Simulation summary

When tetragonal IrSn2 [I4/mcm, tetragonal] is calculated with PBEsol, the density of states within about 0.2 eV of the Fermi level is 0.351 states/eV per atom and the energy relative to the Fm-3m structure is 45.16 meV/atom.

We ran LDA on orthorhombic HfCuPtPd [Pmmm, orthorhombic] and found that its density of states within about 0.2 eV of the Fermi level is 0.828 states/eV per atom and its mean Fermi velocity is 2.954 10⁵ m/s.

We ran PBEsol on rhombohedral Ti3Mg2 [R-3m, rhombohedral] and found that its density of states within about 0.2 eV of the Fermi level is 1.286 states/eV per atom, its spin polarisation near the Fermi level is -1.42 % and its largest spin moment on one atom is 0.765 μB.

When orthorhombic silver aluminium telluride (AgAlTe2) [Pmn2_1, orthorhombic] ((100) in-plane biaxial strain of +1.6%, no out-of-plane cell relaxation) is calculated with rev-vdW-DF2, the density of states within about 0.2 eV of the Fermi level is 0.037 states/eV per atom, the energy relative to the unstrained cell is 4.559 meV/atom and the mean in-plane stress, positive in tension is 1.383 GPa.

When orthorhombic AlCu [Cmcm, orthorhombic] is calculated with TPSS, the density of states within about 0.2 eV of the Fermi level is 0.281 states/eV per atom and the mean Fermi velocity is 9.739 10⁵ m/s.

When FeRhSi2 [P4/mmm] is calculated with r2SCAN+SOC, the density of states within about 0.2 eV of the Fermi level is 0.383 states/eV per atom, the largest spin moment on one atom is 1.319 μB and the largest orbital moment on one atom, in size is 0.015 μB.

When molybdenum (Mo) (uniaxial strain ε = +1.5% along [001]) is calculated with AM05, the density of states within about 0.2 eV of the Fermi level is 0.625 states/eV per atom, the mean Fermi velocity is 7.900 10⁵ m/s, the Drude plasma energy (mean over directions) is 8.737 eV, the Drude plasma energy (in the basal plane) is 8.765 eV, the Drude plasma energy (along c) is 8.679 eV and the resistivity times mean free path, ρλ (mean over directions) is 5.939 10⁻¹⁶ Ω m². As measured, Mo (Im-3m) has a product of resistivity and mean free path of 7.7 10⁻¹⁶ Ω m² (film, 295 K, by Fuchs' model, Fuchs-Sondheimer fit of resistivity against thickness). As measured, unstrained Mo (Im-3m) has a plasma energy of 7.46 eV (Drude fit by eye to infrared optical constants), a plasma energy of 7.5 eV and a plasma energy of 7.2 eV (295 K, Drude fit).

We ran HSE06 on tetragonal La2Co2AlSi [P4mm, tetragonal] and found that its density of states within about 0.2 eV of the Fermi level is 0.369 states/eV per atom.

When tetragonal BaAgGa [P4/nmm, tetragonal] is calculated with HSEsol, the density of states within about 0.2 eV of the Fermi level is 0.522 states/eV per atom.

We ran PBEsol on Y4N3 [Pm-3m] and found that its density of states within about 0.2 eV of the Fermi level is 0.359 states/eV per atom.

We ran LDA on cubic MoCo2 [Fd-3m, cubic] and found that its density of states within about 0.2 eV of the Fermi level is 1.727 states/eV per atom, its spin polarisation near the Fermi level is -9.50 % and its largest spin moment on one atom is 0.322 μB.

When tetragonal ordered Ir2Ge0.5Si0.5 [P4/mmm, tetragonal] (in the Ni4GeSi lattice) is calculated with r2SCAN, the density of states within about 0.2 eV of the Fermi level is 0.569 states/eV per atom.

When C49 hafnium digermanide (-3% isotropic strain within the (010) plane) is calculated with vdW-DF3-opt1, the density of states within about 0.2 eV of the Fermi level is 0.297 states/eV per atom, the energy relative to the unstrained cell is 26.74 meV/atom and the mean in-plane stress, positive in tension is -8.258 GPa.

When Ti3Sn [Pm-3m] (+1% uniaxial strain along [111], other dimensions held) is calculated with r2SCAN, the density of states within about 0.2 eV of the Fermi level is 1.225 states/eV per atom, the energy relative to the unstrained cell is 1.377 meV/atom and the uniaxial stress, positive in tension is 2.410 GPa.

When monoclinic ZnCuAg4 [C2/m, monoclinic] is calculated with optB86b-vdW, the density of states within about 0.2 eV of the Fermi level is 0.271 states/eV per atom.

We ran r2SCAN on monoclinic Zr5W [C2/m, monoclinic] and found that its density of states within about 0.2 eV of the Fermi level is 1.249 states/eV per atom.

When triclinic TaN2F4 [P-1, triclinic] is calculated with LDA, the density of states within about 0.2 eV of the Fermi level is 0.662 states/eV per atom.

When rhombohedral Hf2TiN2 [R3m, rhombohedral] is calculated with r2SCAN, the density of states within about 0.2 eV of the Fermi level is 0.664 states/eV per atom, the Drude plasma energy (mean over directions) is 2.831 eV, the Drude plasma energy (in the basal plane) is 2.729 eV, the Drude plasma energy (along c) is 3.024 eV, the resistivity times mean free path, ρλ (mean over directions) is 16.90 10⁻¹⁶ Ω m² and the resistivity times mean free path, ρλ (in the basal plane) is 17.63 10⁻¹⁶ Ω m².

We ran r2SCAN on tetragonal ZrTiSn [P4/nmm, tetragonal] and found that its density of states within about 0.2 eV of the Fermi level is 0.904 states/eV per atom, its Drude plasma energy (mean over directions) is 3.468 eV, its Drude plasma energy (in the basal plane) is 4.060 eV, its Drude plasma energy (along c) is 1.764 eV, its resistivity times mean free path, ρλ (mean over directions) is 14.21 10⁻¹⁶ Ω m² and its resistivity times mean free path, ρλ (in the basal plane) is 10.43 10⁻¹⁶ Ω m².

When tetragonal BaZnGa2Si [I-4m2, tetragonal] is calculated with PBEsol, the density of states within about 0.2 eV of the Fermi level is 0.293 states/eV per atom, the Drude plasma energy (mean over directions) is 3.911 eV, the Drude plasma energy (in the basal plane) is 4.381 eV, the Drude plasma energy (along c) is 2.736 eV, the resistivity times mean free path, ρλ (mean over directions) is 21.31 10⁻¹⁶ Ω m² and the resistivity times mean free path, ρλ (in the basal plane) is 17.49 10⁻¹⁶ Ω m².

When tetragonal SrRhZnAl2 [I4mm, tetragonal] is calculated with r2SCAN-L, the density of states within about 0.2 eV of the Fermi level is 0.539 states/eV per atom.

We ran LDA on rhombohedral CoCrF6 [R-3, rhombohedral] (in the CoWF6 lattice) (remark: doubtful: it relaxed to a cell whose proportions differ from the given one's by over 8%) and found that its density of states within about 0.2 eV of the Fermi level is 1.702 states/eV per atom, its spin polarisation near the Fermi level is -11.42 % and its largest spin moment on one atom is 2.711 μB.

We ran SCAN on VRh3 [Pm-3m] and found that its density of states within about 0.2 eV of the Fermi level is 0.509 states/eV per atom and its mean Fermi velocity is 5.232 10⁵ m/s.

We ran rMS-RPBEl on hexagonal ordered Ba0.5Sr0.5Au2 [P6/mmm, hexagonal] and found that its density of states within about 0.2 eV of the Fermi level is 0.318 states/eV per atom.